First-principles data

Experimentally, unstrained FePS3 (monoclinic layered, C2/m) has an ordered moment of 4.52 μB (single crystal, for Fe, 2 K, single-crystal neutron diffraction). According to HSE, FePS₃ (iron thiophosphate) in C2/m (-1.2% (001) biaxial strain) (remark: not the ground state) has a maximum spin magnetic moment on a single atom of 3.498 Bohr magnetons.

At the PBE+U level, Gd2Ni21C6 in Fm-3m shows a maximum spin magnetic moment on a single atom of 6.900 Bohr magnetons.

According to GGA-PBE, KLiMn₂O₄ in Pmm2 has a maximum spin magnetic moment on a single atom of 3.601 Bohr magnetons.

Experiment gives unstrained CrF2 (monoclinic distorted rutile, P21/c) an ordered moment of 3.6 μB (for Cr, neutron powder diffraction). At the GGA-PBE level, CrF₂ (chromium difluoride) in P2₁/c (+2.25% [100] uniaxial strain, lateral dimensions fixed) shows a maximum spin magnetic moment on a single atom of 4.059 Bohr magnetons.

According to GGA-PBE, YFe3Ga2 in P6/mmm has a maximum spin magnetic moment on a single atom of 2.050 Bohr magnetons.

According to GGA-PBE, Ca4Fe3C5 in C2/m has a maximum spin magnetic moment on a single atom of 1.820 Bohr magnetons.

Experimentally, unstrained Li2CoCl4 (Cmmm) has an ordered moment of 2.1 μB (for Co, 1.5 K, zero-field neutron powder diffraction). At the LDA (VWN)+U level, Li₂CoCl₄ in Cmmm (+1.5% [010] uniaxial strain, lateral dimensions fixed) shows a maximum spin magnetic moment on a single atom of 2.640 Bohr magnetons.

According to GGA-PBEsol, In₂MnSnTe₄ in I-42m (-0.8% (001) biaxial strain) has a maximum spin magnetic moment on a single atom of 4.041 Bohr magnetons, a strain-induced change in total energy of 0.482 meV/atom and a mean biaxial stress (tension positive) of -0.256 GPa.

Experiment gives unstrained Ce2SnS5 (Pbam) an ordered moment of 1.15 μB (for Ce, in the basal plane, 1.8 K, SQUID magnetometry). According to LDA, Ce₂SnS₅ in Pbam (-0.5% (100) biaxial strain) has a maximum spin magnetic moment on a single atom of 0.617 Bohr magnetons, a strain-induced change in total energy of 0.623 meV/atom and a mean biaxial stress (tension positive) of -0.819 GPa.

According to vdW-DF, Li₂Mn₃VO₈ in C2/m has a maximum spin magnetic moment on a single atom of 3.334 Bohr magnetons.

According to r²SCAN, MgTl2NiF7 in Imma has a maximum spin magnetic moment on a single atom of 1.750 Bohr magnetons.

At the LDA level, MnSnTi₂O₆ in R3 (keeping the MnCoTi₂O₆ lattice) shows a maximum spin magnetic moment on a single atom of 4.465 Bohr magnetons.

In experiments on unstrained Fe3O4 (Fd-3m), the ordered moment is 3.6 μB (single crystal, for Fe, 298 K, B (octahedral) site, possibly 1.2% Ti, room temperature uncertain). At the GGA-PBEsol level, magnetite (ferrosoferric oxide) in Fd-3m (-1.6% (001) biaxial strain) shows a maximum spin magnetic moment on a single atom of 3.327 Bohr magnetons, a strain-induced change in total energy of 3.743 meV/atom and a mean biaxial stress (tension positive) of -3.805 GPa.

At the RPBE+D3 level, a sheet of CuF2 shows a maximum spin magnetic moment on a single atom of 0.000 Bohr magnetons.

According to HSE03, CdCoF4 in Cmmm (spins alternating (010) planes) has a maximum spin magnetic moment on a single atom of 2.781 Bohr magnetons.

Experiment gives CuAlCr4S8 (F-43m) an ordered moment of 2.2 μB (for Cr, 2 K, powder neutron diffraction). At the rSCAN level, CuAlCr₄S₈ in F-43m shows a maximum spin magnetic moment on a single atom of 3.049 Bohr magnetons.

Measurements on BaMnSb2 (I4/mmm) find an ordered moment of 3.95 μB (for Mn, at 4 K, by neutron diffraction, on a single crystal). At the GGA-PBEsol level, BaMnSb₂ in I4/mmm (+0.75% strain applied along the [110] axis) shows a maximum spin magnetic moment on a single atom of 3.626 Bohr magnetons, a strain-induced change in total energy of 0.369 meV/atom and a stress along the uniaxial loading direction (positive for tension) of 0.558 GPa.

At the r²SCAN level, KIn₂CrF₁₀ in Pmma shows a maximum spin magnetic moment on a single atom of 2.880 Bohr magnetons.

According to GGA-PBEsol, CdMnSe2 in Pm (+3% biaxial strain in the (100) plane) has a maximum spin magnetic moment on a single atom of 4.069 Bohr magnetons, a strain-induced change in total energy of 11.59 meV/atom and a mean biaxial stress (tension positive) of 2.460 GPa.

At the r²SCAN level, Tl₅MnF₉ in Pmc2₁ shows a maximum spin magnetic moment on a single atom of 2.830 Bohr magnetons.

Experiment gives LiCrO2 (R-3m) an ordered moment of 2.68 μB (for Cr, give or take 0.13). According to GGA-PBE, LiCrO₂ (lithium chromite) in C2/m has a maximum spin magnetic moment on a single atom of 2.292 Bohr magnetons.

At the HSE level, a two-dimensional (2D) nanosheet of TiCl₃ (titanium(III) chloride) shows a maximum spin magnetic moment on a single atom of 0.921 Bohr magnetons.

When unstrained MnCO3 (calcite, R-3c) is measured, the ordered moment is 5 μB (for Mn). At the GGA-PBE level, calcite-type manganese(II) carbonate ([0001], [11-20] shear strain component = +1.5%) (remark: not the ground state) shows a maximum spin magnetic moment on a single atom of 4.230 Bohr magnetons, a strain-induced change in total energy of 0.263 meV/atom and a shear stress component of 0.534 GPa.

At the r²SCAN level, Ba₄VRuO₈ in P4/mmm shows a maximum spin magnetic moment on a single atom of 1.010 Bohr magnetons.

At the PBE+U level, Ba₃CoNbO₇ in Aea2 shows a maximum spin magnetic moment on a single atom of 2.910 Bohr magnetons.

According to WC, spinel zinc thiochromite in Fd-3m (-1.5% [001] uniaxial strain, lateral dimensions fixed) has a maximum spin magnetic moment on a single atom of 3.032 Bohr magnetons.

At the r2SCANh level, DyTaO4 in P2/c (-3% uniaxial strain along [010]) (remark: not the ground state) shows a maximum spin magnetic moment on a single atom of 4.939 Bohr magnetons.

At the PBE+U level, Rb₂Sb₂Fe₂O₇ in P-3m1 shows a maximum spin magnetic moment on a single atom of 4.180 Bohr magnetons.

At the optB88-vdW level, MnZnS₂ in P-3m1 (keeping the MnZnSe₂ lattice) shows a maximum spin magnetic moment on a single atom of 4.565 Bohr magnetons.

According to PBE+U, GdOs₂C₂ in Fddd has a maximum spin magnetic moment on a single atom of 6.930 Bohr magnetons.

According to HSE06+D3(BJ)-ATM, SrCaRu₂O₆ in I-42m has a maximum spin magnetic moment on a single atom of 1.134 Bohr magnetons.

At the PBE+U level, CrSnNbO₆ in R3 shows a maximum spin magnetic moment on a single atom of 1.220 Bohr magnetons.